zircon-type LuPO4 in I41/amd | r2SCANh | calculated smallest direct band-gap energy Eg,dir 7.87 eV; vs measured: optical gap 8.6 eV (host exciton creation energy)
ferruccite (sodium fluoborate) in Cmcm, orthorhombic | DFT (r2SCAN) | average volume per atom 11.6 Å^3/atom; vs measured: volume 12.11 Å³/atom (diffraction)